Simulation summary

Compound; Symmetry; System; Method; Remark; Result; expt.
MoAs; P63/mmc; Sb substituting for Mo (site 2 of 2), 1 in 16; PBE; -; DOS within ~0.4 eV of EF 0.501 states/eV per atom; -
CeAl2; Fd-3m; neutral Al vacancy, 24-atom cell; PBEsol; -; "DOS within ~0.4 eV of EF 1.919 states/eV per atom; spin polarization ratio near the Fermi energy 44.59 %; net magnetic moment of the simulation cell (spin only) 6.549 Bohr magnetons; maximum site-projected spin moment 0.682 Bohr magnetons"; -
TiC; R-3m; neutral C interstitial, under +3% of biaxial strain in the (111) plane, 32-atom cell; vdW-DF; -; DOS within ~0.4 eV of EF 0.197 states/eV per atom; -
filled skutterudite LaFe4P12; -; -; r2SCAN; doubtful; DOS within ~0.4 eV of EF 0.299 states/eV per atom; -
GaAl; R-3m; Sn substituting for Ga, 12.5% Sn; RPBE; doubtful: the k-mesh, or the interpolation on it, may be too coarse; DOS within ~0.4 eV of EF 0.410 states/eV per atom; -
metallic silver; -; -; PBE; doubtful; DOS within ~0.4 eV of EF 0.301 states/eV per atom; -
SrCaVTaO6; Pmmm; -; LDA; -; "DOS within ~0.4 eV of EF 0.267 states/eV per atom; spin polarization ratio near the Fermi energy 49.68 %; maximum site-projected spin moment 1.453 Bohr magnetons"; -
nickel; I4/mmm, no. 139; with +1.5% equibiaxial strain applied parallel to (001); PBE; -; "DOS within ~0.4 eV of EF 1.554 states/eV per atom; spin polarization ratio near the Fermi energy -69.40 %; maximum site-projected spin moment 0.661 Bohr magnetons"; unstrained Ni (Fm-3m): ordered moment = 0.6 μB (for Ni, reduced to saturation at 0 K)